Formula	Space group	System	Theory	Remark	Result	experiment
WRe	Pm-3m	-	r2SCAN	doubtful	average Fermi velocity 6.435 10⁵ m/s	-
ceria (CeO$_2$)	-	under uniaxial strain of +2% in the [111] direction	PBEsol	-	strain energy per atom 2.379 meV per atom; uniaxial stress (tension positive) 3.090 GPa	-
ordered Mg$_{0.5}$Cd$_{0.5}$S	P-4m2	(001)-plane biaxial strain: +3%	PBEsol	-	lowest zone-centre optic mode frequency (negative when imaginary) 88.25 cm⁻¹; average κ$_L$ at room temperature 11.34 W/m·K; κ$_{ph}$(300 K) perpendicular to the c axis 12.61 W/m·K; phonon thermal conductivity along the c-axis at room temperature 8.806 W/m·K; isotropic average of the lattice thermal conductivity tensor at room temperature in the absence of isotopic disorder 11.70 W/m·K	-
KSe3Br	R3m	-	r2SCAN	doubtful	m$_e$* 5.88 mₑ	-
marcasite FeS2	Pnnm	-	PBE0	-	calculated minimum direct band gap 3.422 eV	-
ordered Ba$_{0.25}$Sr$_{0.75}$Cl$_2$	Pm-3m	-	PBEsol	-	bulk modulus B 37 GPa	-
LaIn$_3$	Pm-3m	-	PET-OMAD-S (machine-learned potential)	-	bulk modulus B 58 GPa	-
TiGa$_3$	P4/mmm	-	PBEsol	-	ΔE$_f$ -0.19 eV/atom	-
MgAl$_2$O$_4$ spinel	Fd-3m	-	PET-MAD-S 1.6 (machine-learned potential)	-	cell volume per atom 9.4 Å³/atom	volume = 9.42 Å³/atom (diffraction)
TaMo$_3$	P4/mmm	fixed WMo$_3$ cell	PBEsol	-	average Fermi velocity 6.957 10⁵ m/s; free-carrier plasma energy averaged over all directions 8.059 eV; Drude ħω_p (ab-plane component) 8.051 eV; c-axis unscreened plasma energy 8.074 eV; ρ × λ (directional average) 6.931 10⁻¹⁶ Ω m²; ρλ figure of merit for basal-plane transport 6.930 10⁻¹⁶ Ω m²	-
NaCl-type AgCl	-	P21/m symmetry prior to optimization	GFN1-xTB (tight binding)	-	cell volume per atom 21.7 Å³/atom	volume = 21.33 Å³/atom (diffraction)
Pd	Fm-3m	-	r2SCAN	-	cell volume per atom 15.0 Å³/atom	volume = 14.75 Å³/atom (diffraction)
2H-AlN	-	(0001)-plane biaxial strain: -1.2%	LDA	-	calculated E$_g$ 4.36 eV	unstrained AlN (2H, P63mc): band gap = 6.2 eV (direct)
MoVN$_2$	P-6m2	fixed NbVN$_2$ cell	LDA	-	DOS within ~0.2 eV of E$_F$ 0.409 states/eV per atom; average Fermi velocity 3.618 10⁵ m/s	-
TiTaWC3	I4mm	-	r²SCAN+SOC	-	DOS within ~0.2 eV of E$_F$ 0.292 states/eV per atom; free-carrier plasma energy averaged over all directions 6.200 eV; Drude ħω_p (ab-plane component) 7.081 eV; c-axis unscreened plasma energy 3.881 eV; ρ × λ (directional average) 9.421 10⁻¹⁶ Ω m²; ρλ figure of merit for basal-plane transport 7.387 10⁻¹⁶ Ω m²	-
rocksalt CaTe	-	(111)-plane biaxial strain: -2%	GW (G₀W₀@PBE)	-	calculated E$_g$ 2.56 eV	unstrained CaTe (Fm-3m): optical gap = 4.1 eV
VWCP	R3m	-	PET-MAD-S 1.6 (machine-learned potential)	-	cell volume per atom 12.0 Å³/atom	-
cuprite Cu$_2$O	-	-	LDA	-	m$_e$* 0.85 mₑ	electron mass = 0.99 m_e
CdBeSeTe	P3m1	-	PBEsol	without LO-TO splitting	top zone-centre optical mode 460 cm⁻¹	-
Ti$_2$VCN$_2$	I4/mmm	-	PBEsol	without LO-TO splitting	top zone-centre optical mode 699 cm⁻¹	-
ordered Ba$_{0.5}$Ca$_{0.5}$S	P4/mmm	-	PET-OMAD-S (machine-learned potential)	-	bulk modulus B 51 GPa	-
ZrWC	P3m1	-	PBEsol	-	C13 136.5 GPa; C33 423.7 GPa; C44 56.27 GPa; free-carrier plasma energy averaged over all directions 1.753 eV; Drude ħω_p (ab-plane component) 1.758 eV; c-axis unscreened plasma energy 1.745 eV	-
SrZn2N2	P-3m1	-	PBEsol	-	density ρ 6.175 g/cm³; mean distance to the closest neighbouring atom 2.220 angstrom; cell parameter a 3.513 angstrom; c lattice constant 6.199 angstrom; avg. NN distance at the N site (4 neighbors) 2.133 angstrom	-
Al3P2Sb	I-4m2	on the lattice of Ga3P2Sb	TASK	-	calculated minimum direct band gap 2.018 eV	-